Simulation summary

G0W0 with spin-orbit coupling gives rhombohedral BaPb₄Cl₁₀ in R-3m a theoretical band gap of 4.7 eV. HSE06 predicts that NbRuSb half-Heusler has a theoretical band gap of 1.0 eV. HSE06 predicts that monoclinic Pb₂SiO₅ in C2/c has a theoretical band gap of 3.0 eV. HSE06+D3 gives rhombohedral Li₂PtCl₆ in R-3 a theoretical band gap of 3.6 eV. HSE06 gives cubic cesium tin bromide a theoretical band gap of 0.7 eV. r2SCAN predicts that orthorhombic YbNiGa in Pnma has a theoretical band gap of 0.0 eV. PBE predicts that HfSiTe in Cmcm has a theoretical band gap of 0.0 eV. GW (G0W0@r2SCAN) gives orthorhombic SrHfO₃ (strontium hafnate) in Pnma a theoretical band gap of 6.5 eV. When SrHfO3 (Pnma) is measured, the band gap is 6.1 eV (film, spectroscopic ellipsometry). r2SCAN predicts that tetragonal LuNi₂B₂C (lutetium nickel borocarbide) in I4/mmm has a theoretical band gap of 0.0 eV. Measurements on it find a band gap of 0 eV (a metal, no gap). HSE06 predicts that ScGa3N4 in Pmn21 has a theoretical band gap of 3.8 eV. r2SCAN+rVV10 gives orthorhombic PbThSe₃ in Pnma a theoretical band gap of 1.7 eV. DD-r2SCANH predicts that tetragonal Be₂SiO₄ (beryllium silicate) in I-4 has a theoretical band gap of 10.4 eV. Experiment gives Be2SiO4 (R-3) a band gap of 8.5 eV (single crystal, 300 K, estimate from VUV reflection and luminescence excitation spectra). an optimally tuned hybrid with spin-orbit coupling predicts that monoclinic Rb₂SiS₃ in C2/m has a theoretical band gap of 5.2 eV. DD-r2SCANH with spin-orbit coupling predicts that matlockite (PbClF) in P4/nmm has a theoretical band gap of 5.0 eV. Experimentally, it has a band gap of 5.2 eV (single crystal, reflection spectroscopy). PBEsol predicts that triclinic Cu₈Sn₂S₉ in P1 has a theoretical band gap of 0.0 eV. r2SCAN gives Nd2CuO4-type La₂PdO₄ a theoretical band gap of 0.0 eV.